{"compound": "C15 TaV2", "space_group": "Fd-3m", "method": "PBE", "density of electronic states g(E) within roughly 0.2 eV on either side of the Fermi level [states/eV per atom]": 1.349}
{"compound": "ordered Hf0.25Ti0.75C", "space_group": "P4/mmm", "method": "PBEsol", "elastic tensor component C33 [GPa]": 553.5, "elastic tensor component C44 [GPa]": 170.3, "ν_H": 0.207, "polycrystalline longitudinal sound velocity [km/s]": 8.338, "polycrystalline transverse sound velocity [km/s]": 5.066, "θ_D^el [K]": 760.0}
{"compound": "rocksalt calcium monotelluride", "method": "GW (G0W0@PBE)", "theoretical band gap E_g [eV]": 2.7, "lab value": "optical gap = 4.1 eV"}
{"compound": "ScAuGe", "space_group": "P63mc", "system": "pressure: 5 GPa", "method": "PBE", "remark": "doubtful", "density of electronic states g(E) within roughly 0.2 eV on either side of the Fermi level [states/eV per atom]": 0.179}
{"compound": "Cs4ClF3", "space_group": "Pm-3m", "method": "PBEsol", "remark": "doubtful: the cell and its end members may not have kept one structure", "mixing energy relative to CsF and CsCl in the Fm-3m structure [meV per atom]": 84.71}
{"compound": "sphalerite zinc monoselenide", "system": "-0.8% uniaxial strain parallel to [001]", "method": "PBEsol", "atomic volume [A^3/atom]": 22, "lab value": "unstrained ZnSe (F-43m): volume = 22.55 Å³/atom (diffraction)"}
{"compound": "α-zirconium", "method": "PBEsol", "density of electronic states g(E) within roughly 0.2 eV on either side of the Fermi level [states/eV per atom]": 1.127, "average v_F [10⁵ m/s]": 3.276, "Hill shear modulus [GPa]": 32.05, "aggregate Young's modulus Y (VRH) [GPa]": 86.77, "elastic tensor component C11 [GPa]": 145.6, "elastic tensor component C12 [GPa]": 70.26, "lab value": "shear modulus = 36 GPa (hcp, polycrystal, commercially pure grade 702, may contain Hf), Young's modulus = 95 GPa (298 K, commercial purity, typical value), C11 = 143.4 GPa (hcp, single crystal, 298 K), C12 = 72.8 GPa (single crystal, ultrasonic)"}
{"compound": "lithium zirconium nitride (Li2ZrN2)", "space_group": "P-3m1", "system": "+1.6% equibiaxial strain in (0001)", "method": "LDA", "atomic volume [A^3/atom]": 10}
{"compound": "Ti2MoCN2", "space_group": "P3m1", "system": "constrained to the Ti2HfCN2 lattice", "method": "PBEsol", "mean nearest-neighbour distance [angstrom]": 2.139, "mean distance between the molybdenum site and the 6 closest atoms [angstrom]": 2.210}
{"compound": "niobium monophosphide (NbP)", "space_group": "P-6m2", "method": "PBEsol", "(ρλ)_ab [10⁻¹⁶ Ω m²]": 45.68, "ρλ along the c-axis [10⁻¹⁶ Ω m²]": 30.72}
{"compound": "gold (Au)", "space_group": "Fm-3m", "method": "PBEsol", "ρ [g/cm^3]": 19.22, "mean nearest-neighbour distance [angstrom]": 2.887, "unit cell dimension a [angstrom]": 4.083, "mean distance between the gold site and the 12 closest atoms [angstrom]": 2.887, "lab value": "density = 19.3 g/cm³ (fc cubic, 293 K), a = 4.079 Å (298 K)"}
{"compound": "VNbCS", "space_group": "R3m", "method": "r²SCAN", "ρ_0λ averaged over transport directions [10⁻¹⁶ Ω m²]": 11.49, "(ρλ)_ab [10⁻¹⁶ Ω m²]": 8.939, "ρλ along the c-axis [10⁻¹⁶ Ω m²]": 26.84, "ν_H": 0.276, "polycrystalline longitudinal sound velocity [km/s]": 6.854, "polycrystalline transverse sound velocity [km/s]": 3.816}
{"compound": "rocksalt titanium(IV) carbide", "space_group": "Fm-3m", "system": "+1.6% equibiaxial strain in (001)", "method": "GFN1-xTB (tight binding)", "ΔE vs. the undeformed cell [meV per atom]": 7.544, "mean in-plane normal stress in the tension-positive convention [GPa]": 7.373}
{"compound": "YGaN2", "space_group": "P3m1", "method": "PBEsol", "conduction-band effective mass [m₀]": 0.14}
{"compound": "L12 ZrIr3", "space_group": "Pm-3m", "method": "revPBE", "atomic volume [A^3/atom]": 16, "lab value": "volume = 15.33 Å³/atom (diffraction)"}
{"compound": "NaTl-type LiZn", "method": "r²SCAN", "resistivity ρ at 300 K [μΩ·cm]": 7}